crystal	symmetry	system	experiment	method	remark	result
vacancy-ordered double perovskite Cs2PtBr6	Fm-3m	-	a = 10.65 Å (K2PtCl6 type)	r2SCAN	-	density 4.959 g/cm³; mean distance to the nearest neighbour 2.790 Å; lattice constant a 10.80 Å; mean distance from the Br site to its first shell of neighbours 2.495 Å
ZrSnSe$_{4}$ (zirconium tin selenide)	-	2D slab, +1.2% uniaxial strain in its plane, at right angles to a shortest lattice vector	-	PBE	-	density of states within about 0.2 eV of the Fermi level 0.203 states/eV per atom; energy relative to the unstrained cell 0.706 meV/atom; uniaxial stress, positive in tension 0.447 N/m
WTi$_{3}$Si$_{2}$Ta$_{2}$	Pm	-	-	PBEsol	-	formation energy -0.23 eV per atom
hexagonal GeSb4Te7	P-3m1	+2% biaxial strain in the (0001) plane, other dimensions held	-	rVV10	-	mean in-plane stress, positive in tension 1.716 GPa
PbZnSiS4	R3m	at 3 GPa	-	optB88-vdW	-	volume 21.7 Å³ per atom
GaVO$_{4}$ (gallium vanadium oxide)	Cmmm	-	-	LDA	doubtful: it includes the strain energy of another functional's geometry	formation energy -2.32 eV per atom
wurtzite SiGe	P63mc	started as wurtzite	-	PBE	-	formation energy 0.05 eV per atom
calcite-type GaBO$_{3}$	-	-	-	MACE-MPA-0 (machine-learned potential)	-	lowest optical phonon at the zone centre (negative if imaginary) 199.2 cm⁻¹
rock-salt ScN	Fm$\bar{3}$m	-	volume = 10.94 Å³/atom (diffraction)	rev-vdW-DF2	-	volume 11.4 Å³ per atom
Mo$_{2}$S$_{3}$Se	-	2D slab, +0.5% biaxial strain in its plane	-	GFN1-xTB (tight binding)	-	mean electron effective mass 0.54 electron masses
Cu$_{2}$SnO$_{4}$ (copper tin oxide)	I$\bar{4}$2m	-	-	r2SCAN+rVV10	doubtful: it includes the strain energy of another functional's geometry	formation energy -0.99 eV per atom
SnGe (tin germanide)	Pmm2	-2% uniaxial strain along [010]	-	SevenNet-l3i5 (machine-learned potential)	-	energy relative to the unstrained cell 1.604 meV/atom; uniaxial stress, positive in tension -0.886 GPa
WMo$_{3}$Se$_{8}$ (tungsten molybdenum selenide)	Pmm2	+1.5% uniaxial strain along [100]	-	rev-vdW-DF2	-	volume 20.7 Å³ per atom
SbAlPAs	P3m1	-	-	PBEsol	-	density of states within about 0.2 eV of the Fermi level 0.214 states/eV per atom; mean Fermi velocity 4.986 10⁵ m/s
MgCu$_{3}$O$_{4}$ (magnesium copper oxide)	Cm	-	-	PBE	-	density 4.893 g/cm³; mean distance to the nearest neighbour 1.954 Å; lattice constant a 11.92 Å; lattice constant b 3.231 Å; lattice constant c 5.530 Å; β of the conventional cell 117.2 °
2H-Si	-	-	Si (Fd-3m): transverse speed of sound = 5.34 km/s; Si (phase not stated): Debye temperature = 645 K (low temperature limit)	Stillinger-Weber (force field)	-	transverse speed of sound in a polycrystal 4.538 km/s; elastic Debye temperature 555.4 K
Ge$_{3}$Si$_{3}$N$_{8}$	Pm	+1.6% biaxial strain in the (001) plane	-	r2SCAN	doubtful	energy relative to the unstrained cell 7.184 meV/atom
Y$_{3}$InN$_{4}$ (yttrium indium nitride)	R$\bar{3}$m	-	-	PBEsol	-	formation energy -1.38 eV per atom
Sn$_{4}$C$_{3}$Ge	P3m1	-	-	LDA	-	formation energy 0.84 eV per atom
Cs4TiGeCl12	R-3m	-	-	SevenNet-0 (machine-learned potential)	-	formation energy -1.72 eV per atom
Y$_{2}$ScInN$_{4}$ (yttrium scandium indium nitride)	C2/m	+2% biaxial strain in the (100) plane	-	LDA	-	volume 13.1 Å³ per atom
HgBeS2	P-6m2	-	-	rVV10	-	density 5.597 g/cm³; mean distance to the nearest neighbour 2.208 Å; lattice constant a 3.733 Å; lattice constant c 13.46 Å; mean distance from the Hg site to its 3 nearest neighbours 2.684 Å
SnHf$_{2}$GeO$_{8}$	Cmmm	+1% biaxial strain in the (001) plane	-	LDA	-	theoretical smallest direct gap 1.818 eV
AlCuSSe	Pmm2	-	-	PET-MAD-S 1.6 (machine-learned potential)	-	lowest optical phonon at the zone centre (negative if imaginary) 84.39 cm⁻¹